First-principles data

At the PET-OMat-S (machine-learned potential) level, PbGeSi14 (P-4m2) shows a volume per atom of 21.6 A^3/atom.
At the PBE+D3(BJ) level, Cu₂Mg (I4/mmm, tetragonal) shows a volume per atom of 13.5 A^3/atom. In experiments on Cu2Mg (Fd-3m), the volume is 14.42 Å³/atom (diffraction).
At the DFT-PBE level, rock-salt calcium sulphide (Fm3̄m, cubic) (+0.75% biaxial strain in the (001) plane) (remark: without LO-TO splitting) shows a highest Γ-point phonon frequency of 221 cm-1. As measured, unstrained CaS (Fm-3m) has a highest zone-centre phonon of 229 cm⁻¹ (single crystal, infrared reflection).
At the DFT-PBE level, Al₂GaAsSb₂ (P3m1, trigonal) (-0.75% biaxial strain in the (0001) plane) shows a lowest optical phonon frequency at Γ (imaginary shown as negative) of 44.17 cm-1.
According to PET-OMat-S (machine-learned potential), SnTiCo (P6₃/mmc, hexagonal) has a lowest optical phonon frequency at Γ (imaginary shown as negative) of 94.12 cm-1.
At the MEAM (force field) level, MnFe2Ni9 (P-3m1) (-1.5% biaxial strain in the (0001) plane) shows a ΔE vs. the undeformed cell of 5.902 meV atom⁻¹ and an average in-plane stress (σ_xx + σ_yy)/2 (tensile > 0) of -5.823 GPa.
At the DFT-PBEsol level, lithium hexafluorobismuthate (LiBiF₆) (R3̄, rhombohedral) (remark: doubtful) shows a m_e* of 1.23 m_0.
At the DFT-PBEsol level, a freestanding sheet of MoSeTe (+2.4% biaxial strain in its plane) shows a mean nearest-neighbour distance of 2.603 Å, a height difference Δz between the highest and lowest atoms of 3.413 Å, a shortest bond length from Se to its first coordination sphere of 2.550 Å and a distance from Se to its farthest first-shell neighbor of 2.550 Å.
According to PBE+U, VFePt₂O₆ (C2/c, monoclinic) has a volume per atom of 11.6 A^3/atom.
According to DFT-PBE, AlScLu₂O₆ (R3̄, rhombohedral) (R-3 order with 36% unlike pairs) (remark: doubtful: it includes the strain energy of another functional's geometry) has an E_form of -3.27 eV/atom.
According to WC, Zr₈C₃N₅ (C2/m, monoclinic) (C2/m order with 29% unlike pairs) (remark: doubtful: it includes the strain energy of another functional's geometry) has an E − E(Cm ordering) of 9.731 meV atom⁻¹.
At the DFT-PBE level, HfWSi₂ (P6̄m2, hexagonal) (on the lattice of WTiSi2) (remark: without LO-TO splitting) shows a highest Γ-point phonon frequency of 441 cm-1.
According to PET-MAD-S 1.6 (machine-learned potential), In2O3 (P-3m1) has a volume per atom of 12.4 A^3/atom. Experimentally, In2O3 (R-3c) has a volume of 12.61 Å³/atom (diffraction).
According to DFT-PBEsol, AlGa₅N₆ (P3m1, trigonal) (+1% uniaxial strain along [11-20]) has a cell parameter a of 3.170 Å, a unit-cell edge length c of 15.44 Å, a density of 5.644 g cm⁻³, a mean nearest-neighbour distance of 1.932 Å, a shortest bond length from N to its first coordination sphere of 1.896 Å and a distance from N to its farthest first-shell neighbor of 1.959 Å.
According to DFT-PBEsol, tetragonal NaNbO3 (P4/mbm) (remark: doubtful) has a m_e* of 0.40 m_0.
At the DFT-PBEsol level, In2GaN3 (P3m1) shows an E_form of -0.12 eV/atom.
According to HSE06@PBE, monoclinic BiSrO₃ (+4.5% biaxial strain in the (001) plane, other dimensions held) has a computed bandgap energy of 0.98 eV.
At the DFT-PBEsol level, Si6C (R3m) (-0.75% uniaxial strain along [11-20]) shows a volume per atom of 17.1 A^3/atom.
According to r²SCAN+rVV10, open-framework silicon (Si24) (-3% biaxial strain in the (100) plane) has a volume per atom of 20.7 A^3/atom. Experiment gives unstrained Si (Fd-3m) a volume of 20.02 Å³/atom (298 K, diffraction).
According to rigid-ion Morse (force field), theta-aluminum oxide (+1.5% biaxial strain in the (001) plane) has a volume per atom of 9.1 A^3/atom. When unstrained Al2O3 (C2/m) is measured, the volume is 9.37 Å³/atom (diffraction).
According to DFT-PBEsol, Cd₂SeTe (P4̄m2, tetragonal) has a volume per atom of 31.2 A^3/atom.
According to WC, Mg₂Li₂CS (P4mm, tetragonal) has a volume per atom of 16.1 A^3/atom.
At the PBE+D4 level, GaInN2 (Pmn21) (Pm order with 50% unlike pairs) (remark: doubtful: it includes the strain energy of another functional's geometry) shows an E − E(P3m1 ordering) of -29.03 meV atom⁻¹.
According to GFN1-xTB (tight binding), MoW₂NbSe₈ (Pmm2, orthorhombic) has an average DOS within approximately ±0.4 eV of the Fermi level of 0.363 states/eV per atom, a shear modulus (VRH average) of 28.70 GPa, a Young's modulus (Voigt–Reuss–Hill average) of 72.42 GPa and a polycrystalline Poisson's ratio ν (Hill average) of 0.262.